DFT results

When Ga2GeO6Zn (R3) is calculated with r2SCAN, the magnetic moment per atom is 0.00 Bohr magnetons per atom.
We ran PBEsol on CaGe2Rh2 (I4/mmm) and found that its electrical resistivity due to phonon scattering at room temperature along the least resistive direction is 8.94 μΩ-cm, its electrical resistivity anisotropy ratio (max/min) is 1.98, its phonon-limited electrical resistivity at 77 K from the Ziman formula is 2.02 μΩ-cm, its phonon-limited temperature coefficient of resistivity α (300 K) is 0.36 % per K, its electron mean free time in the Drude model at room temperature is 19.8 fs and its Drude plasma frequency ω_p from PBEsol is 4.30 eV.
When ScCuSn (P63mc) (compare: structure) is calculated with PBEsol, the GGA-PBEsol atomic volume is 18.52 A^3/atom and the formation energy calculated with the PBEsol functional is -0.591 eV atom⁻¹.
When indium telluride chloride (InTeCl) (P21/m) is calculated with r²SCAN+rVV10, the cell volume per atom is 32.1 A^3/atom.
We ran r²SCAN+rVV10 on K2AgAs3Se6 (P21/c) and found that its cell volume per atom is 27.8 A^3/atom. In the lab, it shows a volume of 27.89 Å³/atom (diffraction).
When CdLiPS4 (I-4) is calculated with r²SCAN, of the electrons alone, at long wavelengths, the refractive index n is 2.081 and the birefringence δ is 0.011.
When Ca(SCN)2 (Immm) is calculated with r²SCAN+rVV10, the cell volume per atom is 18.5 A^3/atom. Measurements on Ca(SCN)2 (C2/c) find a volume of 17.37 Å³/atom (diffraction).
We ran r²SCAN+D4 on cadmium dihydroxide (Cd(OH)2) (Cmc21) and found that its cell volume per atom is 9.6 A^3/atom. In the lab, Cd(OH)2 (Cm) shows a volume of 9.85 Å³/atom (diffraction).
When InLuPbS4 (Pnma) is calculated with HSE06, the cell volume per atom is 23.0 A^3/atom.
When LuRh3 (Pm-3m) is calculated with r²SCAN, from the optical spectrum, the ħω_p (Drude) is 5.86 eV.
When antimonyl iodide (SbOI) (P4/nmm) is calculated with r²SCAN+D4, the average electron effective mass is 0.30 m₀.
We ran r2SCAN on Bi2Pd3Te2 (P-3m1) and found that its E_form is -0.32 eV atom⁻¹.